Calculated properties

According to MACE-MPA-0 (machine-learned potential), MnFe2Pt2Ni7 [#47] has a Voigt–Reuss–Hill shear modulus of 102.3 GPa, a Hill-averaged Young's modulus of 263.7 GPa, a Poisson's ratio (Hill) of 0.289, an aggregate compressional wave velocity VP of 5.604 km/s, a transverse acoustic velocity vT in polycrystalline form of 3.054 km/s and a Debye temperature from elastic constants of 440.5 K. At the LDA level, Ni [#225] shows an average DOS within approximately ±0.2 eV of the Fermi level of 1.702 states/eV per atom, an avg. Fermi velocity vF of 2.810 10⁵ m/s, a spin polarization near EF of -78.75 %, a largest local magnetic moment (spin contribution) of 0.605 Bohr magnetons, a Voigt–Reuss–Hill shear modulus of 112.6 GPa and a Hill-averaged Young's modulus of 295.1 GPa. When it is measured, the ordered moment is 0.6 μB (fcc, for Ni, 0 K, neutron diffraction), the shear modulus is 78 GPa (approximate) and the Young's modulus is 205 GPa (bulk). According to bond-order (force field), hexagonal CdTe (-1% [0001] uniaxial strain) has a mean atomic volume of 34 Å³/atom. In experiments on unstrained CdTe (F-43m), the volume is 34.01 Å³/atom (diffraction). At the PBEsol level, CaAgGaSb2 [P3m1] shows a formation energy per atom of -0.3 eV/atom.